First-principles data

Na<sub>2</sub>SnTeO<sub>6</sub> (R-3) by r2SCAN (remark: without LO-TO splitting) => top optical phonon 821 cm⁻¹
Cs<sub>2</sub>LiTlCl<sub>6</sub> (Fm-3m), +1.5% biaxial strain parallel to (001) by PBEsol (remark: without LO-TO splitting) => top optical phonon 257 cm⁻¹
ordered GaAs<sub>0.25</sub>Sb<sub>0.75</sub> (P3m1), constrained to the In<sub>4</sub>AsSb<sub>3</sub> lattice by r2SCAN (remark: without LO-TO splitting) => top optical phonon 195 cm⁻¹
ordered Ba<sub>0.5</sub>Sr<sub>0.5</sub>MoO<sub>4</sub> (Pm), -1.6% biaxial strain parallel to (100) by r2SCAN (remark: without LO-TO splitting) => top optical phonon 926 cm⁻¹ [measured: unstrained Ba0.5Sr0.5MoO4 (alloy, I41/a): highest zone-centre phonon = 892 cm⁻¹ (FT-Raman)]
Ba4RhAsBrCl (P2/m), +2% uniaxial strain along [010], other dimensions held by PBEsol (remark: without LO-TO splitting) => top optical phonon 149 cm⁻¹
Al<sub>2</sub>SbBi (P-4m2) by PBEsol (remark: without LO-TO splitting) => top optical phonon 323 cm⁻¹
LiAg<sub>4</sub>H<sub>5</sub> (I4/m), constrained to the LiAg<sub>4</sub>F<sub>5</sub> lattice by PBEsol (remark: without LO-TO splitting) => top optical phonon 1051 cm⁻¹
Be<sub>4</sub>Se<sub>3</sub>O (P-43m) by AM05 (remark: without LO-TO splitting) => top optical phonon 644 cm⁻¹